Rb3SiF7 in P4/mbm; PBE0; E_f: -3.20 eV atom⁻¹
mixed-valence perovskite CsAuBr3; HSE06 hybrid DFT; calculated minimum direct band gap: 1.08 eV; vs expt.: band gap = 1.6 eV (optical measurement)
Rb2CuVSe4 in Fddd; DFT (PBE); calculated minimum direct band gap: 1.00 eV
CaBeAsH in P3m1; DFT (PBE); density ρ: 3.54 g/cm³; decomposition energy (negative if stable): -127 meV atom⁻¹; cohesive energy per atom: 3.44 eV atom⁻¹